Calculated properties

BaSr₃F₈ (Pm3̄m) by DFT-r2SCAN => calculated largest spacing between adjacent energy levels near the Fermi level 7.224 eV, calculated electronic gap between occupied and empty levels 7.224 eV
GeSi₁₁ (Cm), neutral vacancy on the Si sublattice (site 11 of 11), supercell of 36 atoms by DFT-r2SCAN => calculated electronic gap between occupied and empty levels 0.000 eV
V₃MoCo₄Si₄ (P4̄3m) by DFT-PBE => average volume per atom 13.5 Å³/atom
MoAlB MAB phase (Cmcm), (001) surface, 7.7 Å film by DFT-PBE (remark: doubtful: it includes the strain energy of another functional's geometry) => surface energy γ 2.77 J m⁻²
Mg₃CdHg₂Zn₂Te₈ (C2) by DFT-PBE => formation enthalpy -0.53 eV/atom
Ta2O5, (010) film, about 13 Å thick, with S for the outermost O by DFT-PBE => vacuum work function 4.32 eV
Nb2TaMoS4Se4, sheet by DFT-r2SCAN (remark: doubtful: it includes the strain energy of another functional's geometry) => alloy formation energy referenced to the corresponding NbMoS₂Se₂ and NbTaS₂Se₂ sheets 1.614 meV per atom
In₂GaAsSb₂ (Imm2) by PET-MAD-S 1.6 (machine-learned potential) (remark: without LO-TO splitting) => highest phonon wavenumber at q = 0 (without LO–TO splitting) 155 cm-1
Sr₂Ca₂SiGe (Pmn2₁), (100) face, thickness t = 9.8 Å by PW91 => electron affinity χ 2.63 eV
4H-SiC, biaxially strained by -0.75% in the (0001) plane by DFT-PBEsol => calculated largest spacing between adjacent energy levels near the Fermi level 2.043 eV, calculated electronic gap between occupied and empty levels 2.043 eV [measured: unstrained SiC (4H, P63mc): band gap = 3.2 eV (298 K)]
HfGeO₄ (Cmmm), (100) face, thickness t = 6.6 Å by HSE06@PBE => calculated direct gap E_g,dir 3.177 eV
Ag₃SbSe₃ (R3c), Ge incorporated on the Sb sublattice, sublattice concentration 1/4 by PET-MAD-S 1.6 (machine-learned potential) (remark: doubtful: it relaxed to a cell whose proportions differ from the given one's by over 8%) => substitution energy E_sub 0.46 eV
PbSnSSe (R3m), (112̄0) face, thickness t = 6.4 Å by DFT-PBE => mean nearest-neighbour distance 2.656 Å, z_max − z_min of the slab's atomic positions 4.200 Å, shortest nearest-neighbor distance 2.543 Å
TiCoSi (Pnma), (100) face, thickness t = 12.2 Å by DFT-PBE => electronic DOS in a window of about ±0.2 eV centered on the Fermi energy 0.958 states/eV per atom
ferroelectric orthorhombic HfO₂, (100) face, thickness t = 10.4 Å by DFT-PBE (remark: doubtful: it includes the strain energy of another functional's geometry) => surface energy γ 1.19 J m⁻²
HfZrN₂ (P6̄m2), (112̄0) face, thickness t = 9.4 Å by DFT-PBEsol => mean nearest-neighbour distance 2.170 Å, z_max − z_min of the slab's atomic positions 7.854 Å, shortest nearest-neighbor distance 2.068 Å
In₂Ga₂As₃P (Fmm2) by PET-OMat-S (machine-learned potential) => average volume per atom 25.8 Å³/atom
In₂GaAlP₄ (Amm2) by DFT-PBE => average volume per atom 23.5 Å³/atom
Ta₂NbC₃ (I4/mmm), (110) face, thickness t = 4.5 Å by DFT-PBE => electronic DOS in a window of about ±0.2 eV centered on the Fermi energy 0.391 states/eV per atom
BeGePAs (R3m), (112̄0) face, thickness t = 3.8 Å by DFT (LDA) => electron affinity χ 4.50 eV
SnSi2Ge3 (Cm) by DFT-PBE => average volume per atom 24.4 Å³/atom
AlCu (R3̄m) by EAM (force field) (remark: doubtful: it relaxed to a cell whose proportions differ from the given one's by over 8%) => average volume per atom 14.4 Å³/atom [measured: AlCu (C2/m): volume = 14.03 Å³/atom (diffraction)]
FeB-type TiSi (Pnma), (100) surface, 6.5 Å film by DFT (LDA) => vacuum work function 3.23 eV
W₂MoS₃Se₃ (Cm) by DFT (LDA) => orientationally averaged effective hole mass (harmonic average) 0.723 m0